## W<sub>4</sub>Ti in R-3m
PET-OMAD-S (machine-learned potential) results
atomic volume: 15.6 Å³/atom

## cubic perovskite cesium cadmium fluoride, ε_biax = +1% in the (001) plane
rSCAN results
atomic volume: 18.0 Å³/atom

## ZnSiN<sub>2</sub> in P3m1
PBEsol results
heat of formation: -0.61 eV atom⁻¹

## RuRh in P-3m1
PBEsol results
unit-cell parameter a: 2.692 Å
unit cell dimension c: 8.559 Å
ρ<sub>calc</sub>: 12.61 g/cm3
nearest-neighbor distance averaged over all atoms: 2.612 Å

## KLiSe in P4/nmm
PBEsol results
lowest optical phonon frequency at Γ (imaginary shown as negative): 91.70 cm-1
average κ<sub>L</sub> at 300 K: 3.729 W/(m·K)
κ<sub>L</sub> perpendicular to c at 300 K: 4.490 W/(m·K)
κ<sub>L</sub> along the c axis at 300 K: 2.208 W/(m·K)
κ<sub>l</sub>,avg (300 K, no isotope scattering): 3.946 W/(m·K)

## zincblende SiGe
PBEsol results
remark: without LO-TO splitting
top zone-centre optical mode: 407 cm-1
experiment: Si0.5Ge0.5 (diamond-type random alloy, Fd-3m): highest zone-centre phonon 490 cm⁻¹ (film, 300 K, Raman scattering)

## B<sub>2</sub>NP in P-4m2
PBE0@PBE results
theoretical energy gap: 2.74 eV

## CaPd<sub>2</sub>P<sub>2</sub> in I4/mmm
PBEsol results
remark: without LO-TO splitting
top zone-centre optical mode: 449 cm-1

## AlB<sub>3</sub>P<sub>4</sub> in P-43m
PBE results
remark: doubtful: it includes the strain energy of another functional's geometry
enthalpy of mixing ΔH<sub>mix</sub> from the F-43m end members BP and AlP: 257.6 meV per atom

## alpha-B in R-3m, -1% biaxial strain in the (0001) plane
PBEsol results
hole conductivity effective mass (directional harmonic mean): 0.267 m_e
elastic strain energy: 3.364 meV per atom
half-trace of the in-plane stress tensor (compression negative): -6.110 GPa
experiment: unstrained B (β-rhombohedral, R-3m): hole mass 1.8 m_e

## galena (PbS) in Fm-3m, started as rocksalt
PBEsol results
average κ<sub>L</sub> at 300 K: 2.037 W/(m·K)
κ<sub>l</sub>,avg (300 K, no isotope scattering): 2.039 W/(m·K)
experiment: thermal conductivity 3 W/(m K) (300 K, less the electrons' part, quoted experimental lattice conductivity)

## PdAuInSb in P3m1
PBEsol results
heat of formation: -0.33 eV atom⁻¹